Calculated properties

Ti4SbN2S in P-6m2, hexagonal | HSE06 | volume: 13.1 Å³/atom
BaSrScAsO6 in F-43m, cubic | r²SCAN | volume: 12.4 Å³/atom
CdHg2SSe2 in Cmc21, orthorhombic | r²SCAN | volume: 28.1 Å³/atom
Cd5SSe4 in R3m | LDA | volume: 26.9 Å³/atom
InGaBi2S2 (indium gallium bismuth sulfide) in Cm, monoclinic | BEEF-vdW | volume: 31.8 Å³/atom
GeS2 in Fdd2 | PET-MAD-S 1.6 (machine-learned potential) (remark: doubtful: it relaxed to a cell whose proportions differ from the given one's by over 8%) | volume: 26.8 Å³/atom; vs experiment: volume 24.82 Å³/atom (diffraction)
ordered WS1.2Se0.8 in Cm, monoclinic | r2SCAN+D3(BJ) | volume: 19.1 Å³/atom
Sc-Mn-Fe-Co compound ScMnFe2Co2 in Imm2, orthorhombic | r²SCAN | volume: 13.4 Å³/atom
ordered TiS1.25Te0.75 in P3m1, trigonal, uniaxial strain ∥ [11-20]: +1.2% | r2SCAN+D3(BJ) | volume: 22.4 Å³/atom
vanadium(II) sulfide in P-6m2, hexagonal | PET-OMat-S (machine-learned potential) | volume: 13.3 Å³/atom; vs experiment: VS (P63/mmc): volume 14.21 Å³/atom (diffraction)
MgPd5 in Cmmm, +1.2% biaxial strain in the (001) plane | HSE06 | volume: 15.2 Å³/atom
TlInSeBr6 in I-4, tetragonal | PBEsol | volume: 29.6 Å³/atom